Simulation summary

crystal, space group, case, functional, calculated smallest direct gap [eV], measured
LaGaIn2O6, No. 146, -, HSE06 hybrid DFT, 3.511, -
InGa3P3As, No. 156, -, PBEsol0, 2.102, -
ScAl3N4, No. 221, at 12 gigapascals, revPBE, 2.050, -
GeSi11, C2, +0.75% shear strain between [100] and [010], r2SCAN meta-GGA, 0.848, -
RbKHgO2, No. 107, "+2.4% strain along [001], no Poisson relaxation", PBE0@PBE, 4.188, -
M'-type yttrium orthotantalate, -, -, DFT-LDA, 4.277, YTaO4 (C2/c): band gap = 5.0 eV (transmittance)
Rb4PtPdC4, P-3m1, +1.5% biaxial strain in the (0001) plane, DFT-LDA, 1.211, -
Na3As-type trisodium antimonide, -, -, HSE06@PBE, 1.009, band gap = 1.1 eV (α)
Na2LiClBr2, No. 156, "ε_biax = -3% in the (0001) plane, all other strains zero", GW (G0W0@LDA), 6.673, -
KNbO3, Pm-3m, +1.2% uniaxial strain along [111], HSE03, 3.043, -
gallium orthotantalate, No. 152, -, DFT (PBEsol), 4.766, -
ScGa2AlO6, No. 146, -, GW (G0W0@PBE), 5.578, -
BaSrZr2O6, No. 123, -0.75% (001) biaxial strain, r2SCAN meta-GGA, 4.072, -
zirconium orthosilicate, No. 65, in the TiSiO4 lattice, HSE03, 2.592, -
ZrSi2O6, No. 21, -, PBE0, 7.798, -
barium titanium oxide, No. 38, +1.5% (010) biaxial strain, HSE06 hybrid DFT, 3.830, "unstrained BaTiO3 (P4mm): smallest direct gap = 3.05 eV (298 K, optical absorption)"
SnSi7, No. 115, in the GeSi7 lattice, r2SCAN meta-GGA, 0.404, -
bismuth triselenide, No. 62, -0.8% (010) biaxial strain, DFT-LDA, 0.746, "unstrained Bi2Se3 (trigonal layered, R-3m): band gap = 0.2 eV (optical measurement)"
In4PAs3, Amm2, -, B3LYP, 0.859, -
Na2H3CO4F, No. 11, +1% (010) biaxial strain, DFT (PBEsol), 5.056, -
Ca2ZnN2, No. 139, -2.4% uniaxial strain parallel to [110], optB88-vdW, 0.951, "unstrained Ca2ZnN2 (crystalline Ca2ZnN2, I4/mmm): smallest direct gap = 1.9 eV (powder)"
hexagonal Ge2Bi2Te5, P-3m1, -1.5% biaxial strain in the (0001) plane, HSE06@PBE, 1.044, -
Ba2ZrSnO6, P4/mmm, -1.5% uniaxial strain along [001], HSE06@PBE, 4.541, "unstrained BaZr0.5Sn0.5O3 (alloy, Pm-3m): band gap = 4.2 eV (UV-vis diffuse reflectance at room temperature)"
Cs2ClBr, No. 99, "ε_biax = -1.5% in the (001) plane, all other strains zero", DFT (PBE), 4.510, -